When the Pt-Cu-Al compound PtCu2Al [P4/mmm] is calculated with LDA (remark: without LO-TO splitting), the highest optical phonon frequency at Γ is 292 cm⁻¹.

When Sc3Cu3SeS5 [P31m] is calculated with PET-OMat-S (machine-learned potential) (remark: without LO-TO splitting), the highest optical phonon frequency at Γ is 387 cm⁻¹.

We ran PBEsol on InB3P2Sb2 [C2] (remark: without LO-TO splitting) and found that its highest optical phonon frequency at Γ is 686 cm⁻¹.

When SbNO [Cc] (+1% (001) biaxial strain) is calculated with HSE06 (remark: without LO-TO splitting), the highest optical phonon frequency at Γ is 928 cm⁻¹.

When strontium osmium iridium selenide (SrOsIrSe6) [P312] is calculated with PBEsol (remark: without LO-TO splitting), the highest optical phonon frequency at Γ is 225 cm⁻¹.

When YLi5F8 [I-4m2] (on the lattice of LaLi5F8) is calculated with HSE06 (remark: without LO-TO splitting), the highest optical phonon frequency at Γ is 501 cm⁻¹.

We ran PET-OMAD-S (machine-learned potential) on SnGeSi6 [P-42m] (remark: without LO-TO splitting) and found that its highest optical phonon frequency at Γ is 466 cm⁻¹.

When calcium magnesium gallium nitride (CaMg2Ga2N4) [Cm] is calculated with r2SCAN (remark: without LO-TO splitting), the highest optical phonon frequency at Γ is 750 cm⁻¹.

When Zr2Te3SeCl4 [Cm] (+3% shear, axes [100] and [010]) is calculated with PET-MAD-S 1.6 (machine-learned potential) (remark: without LO-TO splitting), the highest optical phonon frequency at Γ is 273 cm⁻¹.

When InSbCl6 [P312] is calculated with HSE06+D3 (remark: without LO-TO splitting), the highest optical phonon frequency at Γ is 267 cm⁻¹.

When barium iridium zinc oxide (Ba2IrZnO6) [Fm-3m] (+2% (001) biaxial strain) is calculated with r2SCAN (remark: not the ground state; without LO-TO splitting), the highest optical phonon frequency at Γ is 726 cm⁻¹.

We ran r2SCAN on the W-Ir-Ti-Al compound WIrTiAl [F-43m] (remark: without LO-TO splitting) and found that its highest optical phonon frequency at Γ is 328 cm⁻¹.

When zirconium titanium carbide (ZrTi4C5) [I4/m] is calculated with PET-OMAD-S (machine-learned potential) (remark: without LO-TO splitting), the highest optical phonon frequency at Γ is 683 cm⁻¹.

When Lu2Ti2O7 (lutetium titanate) [C2/m] (ε_[001] = +3%, uniaxial) is calculated with r2SCAN (remark: without LO-TO splitting), the highest optical phonon frequency at Γ is 846 cm⁻¹.

When Ge3Si7 [Imm2] (ε_[010] = +1%, uniaxial) is calculated with HSE06 (remark: without LO-TO splitting), the highest optical phonon frequency at Γ is 509 cm⁻¹. In experiments on Ge3Si7 (alloy, Fd-3m), the highest zone-centre phonon is 499 cm⁻¹ (film, Raman).

We ran r2SCAN on SnHfGe2O8 [Pmmm] (remark: without LO-TO splitting) and found that its highest optical phonon frequency at Γ is 826 cm⁻¹.

When titanium zinc silicide (Ti3Zn2Si) [P4/mmm] is calculated with r2SCAN (remark: without LO-TO splitting), the highest optical phonon frequency at Γ is 370 cm⁻¹.

We ran PET-OMat-S (machine-learned potential) on cesium lithium selenide (CsLiSe) [P4/nmm] (remark: without LO-TO splitting) and found that its highest optical phonon frequency at Γ is 328 cm⁻¹.

We ran r2SCAN on the Ta-Ni-Pd-Al compound Ta2NiPdAl2 [C2/m] (remark: without LO-TO splitting) and found that its highest optical phonon frequency at Γ is 513 cm⁻¹.

When lithium indium gallium selenide (Li2InGaSe4) [I-4] (at a pressure of 6 GPa) is calculated with r2SCAN (remark: without LO-TO splitting), the highest optical phonon frequency at Γ is 463 cm⁻¹.

When the Zn-Pd-Al compound ZnPd5Al4 [P4/mmm] is calculated with PBEsol (remark: without LO-TO splitting), the highest optical phonon frequency at Γ is 324 cm⁻¹.

We ran PBEsol on magnesium mercury zinc telluride (MgHg2Zn3Te6) [P3m1] (ε_[0001] = -1.2%, uniaxial) (remark: without LO-TO splitting) and found that its highest optical phonon frequency at Γ is 276 cm⁻¹.

We ran HSE06 on Lu3CuO6 [P-1] (+3% uniaxial strain along [100]) (remark: without LO-TO splitting) and found that its highest optical phonon frequency at Γ is 652 cm⁻¹.

When α-titanium is calculated with PBEsol (remark: without LO-TO splitting), the highest optical phonon frequency at Γ is 193 cm⁻¹.